Simulation summary

## SnCoMnTi (F-43m, cubic), (001) plane strained biaxially by +3%, remaining dimensions unchanged
HISS results
lowest optical phonon at the zone centre (negative if imaginary): 210.0 cm⁻¹

## ordered Cs2Te0.5Se0.5S2 (Cm, monoclinic)
N12 results
remark: doubtful: it includes the strain energy of another functional's geometry
energy of mixing from Cs2SeS2 and Cs2TeS2 in the Cmc21 structure: 0.218 meV/atom

## ordered ZnSn0.5Si0.5As2 (I-42m, tetragonal), pressure: 1 GPa
DFT-HSE06 results
lattice constant a: 5.683 Å
lattice constant c: 11.45 Å
density: 5.187 g/cm³
mean distance to the nearest neighbour: 2.418 Å
shortest distance from Zn to its first shell of neighbours: 2.445 Å
longest distance from Zn to its first shell of neighbours: 2.445 Å

## Ca3MnCuO5 (Imm2)
DFT-HSE06 results
calculated band gap: 0.00 eV

## PdPtTa2 (Amm2, orthorhombic)
optB88-vdW results
density of states within about 0.2 eV of the Fermi level: 1.037 states/eV per atom
mean Fermi velocity: 3.264 10⁵ m/s

## InNi5Te (P4/mmm, tetragonal)
DFT-HSE06 results
density of states within about 0.2 eV of the Fermi level: 0.398 states/eV per atom
shear modulus (Hill average): 42.48 GPa
Young's modulus (Hill average): 116.4 GPa
elastic constant C11: 185.1 GPa
elastic constant C12: 114.6 GPa
elastic constant C13: 140.5 GPa

## A15 AuTa3, biaxially strained by -0.5% in the (001) plane
EAM (force field) results
volume: 18.8 Å³/atom
experimental value: unstrained AuTa3 (Pm-3n): volume 17.78 Å³/atom (diffraction)

## HgNa2Cs2As2 (R-3m, rhombohedral)
DFT-HSE06 results
lowest optical phonon at the zone centre (negative if imaginary): 26.73 cm⁻¹

## K6Au2IBr3 (C2)
DFT-PBEsol results
shear modulus (Hill average): 6.76 GPa
Young's modulus (Hill average): 17.41 GPa
Poisson's ratio (Hill average): 0.287
longitudinal speed of sound in a polycrystal: 2.462 km/s
transverse speed of sound in a polycrystal: 1.345 km/s

## PbSnBe2P4 (I-4, tetragonal)
PET-OMAD-S (machine-learned potential) results
elastic constant C44: 52.69 GPa
Poisson's ratio (Hill average): 0.261
longitudinal speed of sound in a polycrystal: 5.089 km/s
transverse speed of sound in a polycrystal: 2.897 km/s
elastic Debye temperature: 353.4 K

## NiSrSi (P4/nmm, tetragonal), biaxially strained by -1% in the (001) plane
DFT-PBEsol results
density of states within about 0.2 eV of the Fermi level: 0.585 states/eV per atom
energy relative to the unstrained cell: 1.380 meV/atom
mean in-plane stress, positive in tension: -0.939 GPa

## ordered Hf0.5Zr0.5WV2Ge2 (I4mm, tetragonal)
DFT-PBEsol results
remark: without LO-TO splitting
highest zone-center phonon: 328 cm-1